Task: estimate the DFT-r2SCAN result for Pb4SSeTe2 (No. 47).
Answer: volume 31.7 Å^3/atom

Task: estimate the DFT-HSE06 result for NaLi$_2$Nb$_3$Rh$_3$In$_3$ (Imm2).
Answer: volume 16.0 Å^3/atom

Q: What does PET-OMAD-S (machine-learned potential) give for CuPtSb (Cmce)?
A: The volume is 17.3 Å^3/atom.

Task: estimate the DFT-r2SCAN result for Co$_6$CuAg (Pmm2).
Answer: volume 11.7 Å^3/atom

Task: estimate the DFT-r2SCAN result for HfZrPd2Ge2 (Pmn21).
Answer: volume 16.9 Å^3/atom

Task: estimate the DFT-PBEsol result for SnGe$_2$N$_4$ (Fd-3m).
Answer: volume 11.0 Å^3/atom

Task: estimate the PET-OMat-S (machine-learned potential) result for Ca$_3$In$_2$As$_4$ (C2/m).
Answer: volume 28.7 Å^3/atom

Task: estimate the r²SCAN+D3(BJ) result for InGa$_3$Al$_2$Te$_6$ (Cm).
Answer: volume 31.7 Å^3/atom

Q: What does rVV10 give for Mo$_3$S$_2$Se$_3$Te (Cm)?
A: The volume is 21.2 Å^3/atom.

Task: estimate the rVV10 result for molybdenum ditelluride (P-6m2).
Answer: volume 28.8 Å^3/atom
In experiments on MoTe2 (P63/mmc), the volume is 24.96 Å³/atom (diffraction).

Task: estimate the DFT-r2SCAN result for FePd$_3$Pt (Cm).
Answer: volume 14.6 Å^3/atom

Q: What does DFT-r2SCAN give for Pd2Sn4Sb (R-3m)?
A: The volume is 24.1 Å^3/atom.